## ScHf2B6 (P-31m, No. 162), substitutional W on the Hf site (W_Hf), site fraction 1/12
r2SCAN results
refractive index at a wavelength of 589 nm: 3.773
refractive index at a wavelength of 193 nm: 2.033
absorption index k at 193 nm: 1.851

## Nb2WTiC4 (11-20) surface (R3m, No. 160), 6.2 Å slab
HSE06 results
density of electronic states g(E) within roughly 0.2 eV on either side of the Fermi level: 0.312 states/eV per atom

## Ga2Si2O7 (010) surface (P2_1/c, No. 14), 4.7 Å slab
r2SCAN+D3(BJ) results
electron affinity χ: 4.6 eV

## In5Ga2As7 (R3m, No. 160)
r2SCAN results
ΔH_f: -0.4 eV atom⁻¹

## HfGeO4 (I41/amd)
MS2 results
computed band gap E_g: 4.7 eV

## HgZn3Se4 (P3m1, No. 156)
r2SCAN+SOC results
computed band gap E_g: 0.6 eV

## TcBr3 (Pmmn, No. 59), substitutional W on the Tc site (W_Tc), doped with 12.5% tungsten
HSE06 results
density of electronic states g(E) within roughly 0.4 eV on either side of the Fermi level: 0.417 states/eV per atom

## CuBS2 (I-42d), Ti substituting for Cu, 25% Ti
PBEsol+SOC results
remark: doubtful: the moment doesn't fit the electron count, so bands are partly filled on this k-mesh
total magnetic moment per cell: 2.836 μB
largest atomic spin magnetic moment: 1.588 μB
magnitude of the largest atomic orbital magnetic moment: 0.024 μB

## Mg2Zn3S4Te (11-20) surface (R3m, No. 160), 5.9 Å slab
N12 results
computed E_g (direct): 2.435 eV

## BaPtZn (P63/mmc), (11-20) surface, 6.6 Å film
HSE06 results
density of electronic states g(E) within roughly 0.2 eV on either side of the Fermi level: 0.392 states/eV per atom

## Sr4AuGa (P4/mmm, No. 123)
PBEsol results
lowest Γ-point phonon frequency excluding acoustic modes (imaginary reported as negative): 27.99 cm^-1

## Pt4Ni4Ga, (100) film, about 8 Å thick (on the ordered crystal's own axes), with Co for the outermost Ni
r2SCAN results
density of electronic states g(E) within roughly 0.2 eV on either side of the Fermi level: 0.936 states/eV per atom
DOS spin polarization near E_F: -59.99 %
largest atomic spin magnetic moment: 2.044 μB

## α-cristobalite GeO2 (P4_12_12, No. 92), substitutional Fe on the Ge site (Fe_Ge), site fraction 1/8
LDA results
computed maximum gap around the Fermi energy: 0.904 eV
computed energy of the lowest unoccupied state relative to the highest occupied state: 0.904 eV
experiment: undoped GeO2 (rutile, P42/mnm): band gap 4.68 eV (10 K, optical absorption)

## TaNb2WS8 (Imm2, No. 44), neutral Ta on the Nb site (Ta_Nb), relative to the pure elements, supercell of 24 atoms
r2SCAN+D3(BJ)-ATM results
remark: doubtful: the cells may differ in a second way, such as a distortion that only some of them made, so their differences needn't come from the stated change
ΔE_f: -0.1 eV

## Sr2ZnPBi (Cmc2_1, No. 36)
PBEsol results
G_VRH: 24.17 GPa
VRH Young's modulus: 60.50 GPa
Poisson's ratio (Voigt–Reuss–Hill average): 0.252

## MgZn3O4, (100) surface slab, about 11 Å thick, with tin in place of the outermost zinc
HSE12 results
electron affinity χ: 2.7 eV

## In4P3As (11-20) surface (P3m1, No. 156), 6.3 Å slab
SOGGA results
remark: doubtful: it includes the strain energy of another functional's geometry
E_surf: 0.6 J m⁻²

## HfNi3Zn2 (P-3m1, No. 164), substitutional Cd on the Zn site (Cd_Zn) (next to 3 Hf, 8 Ni and 3 Zn), site fraction 1/12
r2SCAN results
energy of substitution: 0.8 eV

## ZnMoO4, 2D sheet
PBEsol results
computed maximum gap around the Fermi energy: 2.981 eV
computed energy of the lowest unoccupied state relative to the highest occupied state: 2.981 eV

## Ca2ScSbO6 (Fm-3m, No. 225)
HSE06 results
atomic volume: 13 Å3/atom

## CoAlCl6, substitutional Ge on the Co site (Ge_Co) in a sheet, site fraction 1/4
HISS results
remark: doubtful: the cells may be in different spin or electronic states, so their differences needn't come from the stated change
computed maximum gap around the Fermi energy: 1.224 eV
total magnetic moment per cell: 9 μB
largest atomic spin magnetic moment: 3.115 μB

## SrAl2Ge2O8 (10-11) surface (P-3, No. 147), 11.9 Å slab
LDA results
electron affinity χ: 4.1 eV

## PrFeSi (100) surface (P4/nmm, No. 129), 4.0 Å slab
PBEsol+DMFT results
remark: 4f levels left out
computed band gap E_g: 0.0 eV

## ZrRhGa (Amm2, No. 38)
PBEsol+DMFT results
largest local d moment surviving at long times in the paramagnet: 0.038 μB
instantaneous d-shell moment (maximum over sites): 1.221 μB
mass enhancement m*/m: 1.032